Computed values

Experiment gives V3B4 (Immm) a volume of 8.52 Å³/atom (diffraction). With r²SCAN, we obtain for V3B4 (space group Immm) a volume per atom of 8 Å3/atom.
Experimentally, As3Cd4Cs (P4/mmm) has a volume of 27.29 Å³/atom (200 K, diffraction). With r²SCAN+rVV10, we obtain for As$_3$Cd$_4$Cs (space group P4/mmm, #123) a volume per atom of 27 Å3/atom.
Calculations on AgCuIn$_2$Te$_4$ (space group I$\bar{4}$, #82) with r²SCAN+rVV10 yield a volume per atom of 32 Å3/atom.
In the lab, Sr3P4 (Fdd2) shows a volume of 25.90 Å³/atom (diffraction). Calculations on Sr3P4 (space group Fdd2) with r²SCAN+rVV10 yield a volume per atom of 26 Å3/atom.
Experiment gives BaHfO9Si3 (P-6c2) a volume of 14.20 Å³/atom (diffraction). With r²SCAN, we obtain for BaHfO$_9$Si$_3$ (space group P$\bar{6}$c2, #188) a volume per atom of 14 Å3/atom.
With r²SCAN, we obtain for AlCsCuF$_6$ (space group Pnma, #62) a volume per atom of 14 Å3/atom.
Calculations on N$_5$PY$_3$ (space group I4/mcm, #140) with r²SCAN yield a volume per atom of 12 Å3/atom.
Calculations on Ag$_2$BaSSe$_3$Sn (space group P1, #1) with r²SCAN+rVV10 yield a volume per atom of 27 Å3/atom.
With r²SCAN+U, we obtain for Mo$_3$Ni$_2$O$_8$ (space group P6$_3$mc, #186) a volume per atom of 11 Å3/atom.
With r²SCAN+U, we obtain for Ag2CoAlF7 (space group P-1) a volume per atom of 13 Å3/atom.
Calculations on AgF$_6$Mn (space group P$\bar{1}$, #2) with r²SCAN+U yield a volume per atom of 13 Å3/atom.
Calculations on CaLiMgN$_3$Si (space group C2/m, #12) with r²SCAN yield a volume per atom of 12 Å3/atom.
In experiments on PbVO3 (P4mm), the volume is 13.53 Å³/atom (300 K, diffraction). Calculations on PbVO3 (space group P4mm) with r²SCAN+U yield a volume per atom of 14 Å3/atom.
With r²SCAN, we obtain for Sr2FeH6 (space group Fm-3m) a volume per atom of 11 Å3/atom.
Calculations on BaV8O16 (space group P-1) with r²SCAN+U yield a volume per atom of 12 Å3/atom.
With r²SCAN, we obtain for Au$_2$O$_{16}$S$_4$Sr (space group Fddd, #70) a volume per atom of 16 Å3/atom.
As measured, F3Sc (P6/mmm) has a volume of 17.69 Å³/atom (305 K, diffraction). Calculations on F$_3$Sc (space group P6/mmm, #191) with r²SCAN yield a volume per atom of 18 Å3/atom.
With r²SCAN+U, we obtain for Mg$_2$O$_3$V (space group Immm, #71) a volume per atom of 10 Å3/atom.
Calculations on Er$_2$Pd$_2$Te$_2$Y$_5$ (space group Imm2, #44) with r²SCAN yield a volume per atom of 27 Å3/atom.
With r²SCAN, we obtain for NbO$_4$Sn (space group Cm, #8) a volume per atom of 13 Å3/atom.
With r²SCAN+rVV10, we obtain for P$_2$Se$_6$Te (space group R3, #146) a volume per atom of 27 Å3/atom.
With r²SCAN, we obtain for CrN$_2$ (space group P6$_3$/mmc, #194) a volume per atom of 8 Å3/atom.
Calculations on Y3O3S (space group R-3) with r²SCAN yield a volume per atom of 17 Å3/atom.
With r²SCAN+rVV10, we obtain for KPrS$_4$Si (space group P2$_1$, #4) a volume per atom of 25 Å3/atom.